lead zirconium tin oxide Pb₂ZrSnO₆ (P4/mmm)
functional: PBE
remark: doubtful: it includes the strain energy of another functional's geometry
energy of formation: -1.78 eV per atom

Ti₂GeO₆ (C222)
functional: r2SCAN
energy of formation: -2.70 eV per atom

SbTaCl₈ (P2)
functional: r2SCAN+rVV10
remark: doubtful: it includes the strain energy of another functional's geometry
energy of formation: -1.38 eV per atom

platinum gallium antimonide Pt₂GaSb (Pmn2₁)
functional: PBEsol
energy of formation: -0.52 eV per atom

IrCu3Al8 (C2)
functional: optB88-vdW
remark: doubtful: it includes the strain energy of another functional's geometry
energy of formation: -0.33 eV per atom

lithium gold antimonide LiAu₂Sb₂ (I4/mmm)
functional: r2SCAN
energy of formation: -0.08 eV per atom

lithium lanthanum yttrium arsenide Li₆LaYAs₄ (P2/m)
functional: SevenNet-0+D3(BJ) (machine-learned potential)
energy of formation: -1.07 eV per atom

Lu-Ni-Sn compound Lu₁₂Ni₂Sn₃ (I4/mmm)
functional: PBE
energy of formation: -0.41 eV per atom

Nb3AsP2 (C2)
functional: LDA
energy of formation: -1.00 eV per atom

ThCo2H2 (P6/mmm)
functional: SevenNet-0 (machine-learned potential)
energy of formation: -0.24 eV per atom

Pb2Ge2Se3Te3 (Cm)
functional: PET-OMat-S (machine-learned potential)
energy of formation: -0.15 eV per atom

Cu2ZnSnS4 (I-4)
functional: PBE
energy of formation: -0.47 eV per atom
lab value: formation enthalpy -468 kJ/mol (at 298 K, by reaction calorimetry from simple sulphides)

Pt2GeSi (P4/mmm)
functional: LAK
remark: doubtful: it includes the strain energy of another functional's geometry
energy of formation: -0.09 eV per atom

strontium magnesium iodide SrMgI₄ (R3̄m)
functional: PBE
remark: doubtful: it includes the strain energy of another functional's geometry
energy of formation: -1.58 eV per atom

Li3Te4SbO12 (P1)
functional: PBE
remark: doubtful
energy of formation: -1.34 eV per atom

samarium iron boride Sm₂Fe₁₇B₃ (R3̄m)
functional: PBE
energy of formation: -0.06 eV per atom

ordered InSe₀.₇₅S₀.₂₅ (P3m1)
functional: LDA
remark: doubtful: it includes the strain energy of another functional's geometry
energy of formation: -0.54 eV per atom

ScBN₂ (P4/mmm)
functional: PET-OMAD-S (machine-learned potential)
energy of formation: -0.11 eV per atom

HfVO4 (P-421m)
functional: PBE
energy of formation: -2.90 eV per atom

tin monoxide (Pmn2₁)
functional: r2SCAN+rVV10
remark: doubtful: it includes the strain energy of another functional's geometry
energy of formation: -1.35 eV per atom
lab value: SnO (P4/nmm): formation enthalpy -280.3 kJ/mol (298 K)

rock-salt silicon carbide
functional: PBEsol
energy of formation: 0.38 eV per atom
lab value: SiC (cubic, beta, F-43m): formation enthalpy -65.3 kJ/mol (298.15 K)

tantalum zirconium titanium silicide TaZr₄Ti₃Si₈ (Pm)
functional: LDA
remark: doubtful: it includes the strain energy of another functional's geometry
energy of formation: -0.86 eV per atom

Cd₄SSe₂Te (Cm)
functional: PET-OMAD-S (machine-learned potential)
energy of formation: -0.52 eV per atom

HgGeF₆ (P4/mmm)
functional: LDA
energy of formation: -1.90 eV per atom